Formula; Space group; System; Functional; Remark; Result; experiment
GaAlO3; R3c; (11-20) surface, 7.3 Å film; RPBE; doubtful: it includes the strain energy of another functional's geometry; surface energy 1.5 J/m2; -
Rb4MoS4; P-43m; neutral Rb vacancy, 36-atom cell; DFT-PBEsol; -; "net spin moment of the cell 7 μB; largest spin moment on one atom 1.243 μB"; -
hexagonal WTiSi2; P-6m2; molybdenum incorporated on the tungsten sublattice, 1 in every 9 substituted; DFT-PBE; -; "lattice constant a 2.963 Å; lattice constant c 7.888 Å; mean distance from the doped site to its 6 nearest neighbours 2.568 Å; change in volume per atom -0.016 %"; -
SnSi2; P3m1; neutral Si vacancy (next to 1 Si and 3 Sn), 24-atom cell; DFT-HSE06; doubtful: the step to a band edge, which was taken from another method's bands, may not hold here; calculated gap between filled and empty levels 0.000 eV; -
tetragonal CsRbSnI2Br4; I-4m2; -; DFT-HSE06; -; calculated band gap 1.6 eV; -
cubic Cr12CdHgGe2; Fm-3; -; LAK; -; formation energy 0.8 eV/atom; -
t-zirconium oxide(100) surface; -; film 7.2 angstroms in thickness; DFT-PBEsol; doubtful: it includes the strain energy of another functional's geometry; surface energy 1.1 J/m2; ZrO2 (tetragonal, P42/nmc): mean surface energy 0.9 J/m² (nanostructure, surface enthalpy, nanocrystalline samples, area from XRD crystallite size, oxide melt solution calorimetry)
orthorhombic CrZrO3; Pnma; nitrogen incorporated on the oxygen sublattice (2-fold site), 8.33% N-doped; DFT-r2SCAN; not the ground state; "net spin moment of the cell 15 μB; largest spin moment on one atom 3.637 μB"; -
BiSbSeSTe; Cm; -; PET-MAD-S 1.6+D3(BJ) (machine-learned potential); -; energy of mixing from BiSbSe2Te and BiSbS2Te in the R3m structure 8.558 meV/atom; -
monoclinic zirconium orthosilicate; P2; -; rigid-ion Morse (force field); -; volume 17 Å³/atom; ZrSiO4 (I41/amd): volume 10.95 Å³/atom (diffraction)
orthorhombic IrPdSi2; Pmn21; -; DFT-PBEsol; -; calculated band gap 0.0 eV; -
Li2CdPd; Fm-3m; -; DFT-r2SCAN; -; density of states within about 0.4 eV of the Fermi level 0.307 states/eV per atom; -
monoclinic Ta5Nb3C2N2; Pm; -; MS2; doubtful: it includes the strain energy of another functional's geometry; energy of mixing from Nb4CN and Ta4CN in the P21/m structure -5.937 meV/atom; -
BaSrHf2O6; I-42m; (100) surface, 11.6 Å film; DFT-PBE; -; ionization potential 5.9 eV; -
Li2TaNbS6; R3; neutral Li vacancy (site 1 of 2), 30-atom cell; DFT-PBEsol; doubtful; "net spin moment of the cell 0.434 μB; largest spin moment on one atom 0.029 μB"; -
orthorhombic InAl2N3; Cmc21; -; DFT-PBEsol; -; volume 12 Å³/atom; -
tetragonal KAg2SbTe4(100) surface; I-42m; film 18.3 angstroms in thickness; DFT-PBEsol; -; surface energy 0.1 J/m2; -
alpha-MoB2; P6/mmm; (11-20) surface, 13.6 Å film; rev-vdW-DF2; doubtful: it includes the strain energy of another functional's geometry; surface energy 2.6 J/m2; -
dititanium oxide; -; film, in (10-10) orientation,, thickness ≈ 10 Å, Co substituted for the outermost Ti; PBEsol+U; -; magnetic moment 0.2 μB/atom; -
delta′-Ti2N; I41/amd; (001) surface, 6.6 Å film; DFT-PBEsol; -; work function 3.6 eV; -
monoclinic Sr4CuCoN4(100) surface; C2/m; film 12.4 angstroms in thickness; DFT-r2SCAN; -; ionization potential 1.9 eV; -
rock-salt tantalum monocarbide(110) surface; -; film 9.4 angstroms in thickness; DFT-PBEsol; -; work function 4.1 eV; TaC (Fm-3m): work function 4.38 eV
rhombohedral dibarium nitride(11-20) surface; R-3m; film 9.9 angstroms in thickness; rev-vdW-DF2; doubtful: it includes the strain energy of another functional's geometry; surface energy 0.4 J/m2; -
tetragonal Ba2SrPbHf4O12; I4/mmm; -; vdW-DF-C09; doubtful: it includes the strain energy of another functional's geometry; energy of mixing from BaSrHf2O6 and BaPbHf2O6 in the P4/mmm structure -0.211 meV/atom; -